First-principles data

Formula & Space group & Functional & Density of states within about 0.2 eV of the Fermi energy [states/eV per atom] & DOS spin polarization near E$_{F}$ [%] & Largest on-site spin moment [Bohr magnetons] & observed \\
\hline
LaMn$_{2}$Si$_{2}$ & I4/mmm, No. 139 & vdW-DF-cx & 0.614 & -7.59 & 1.783 & ordered moment = 2.74 μB (for Mn, 4.2 K, neutron powder diffraction) \\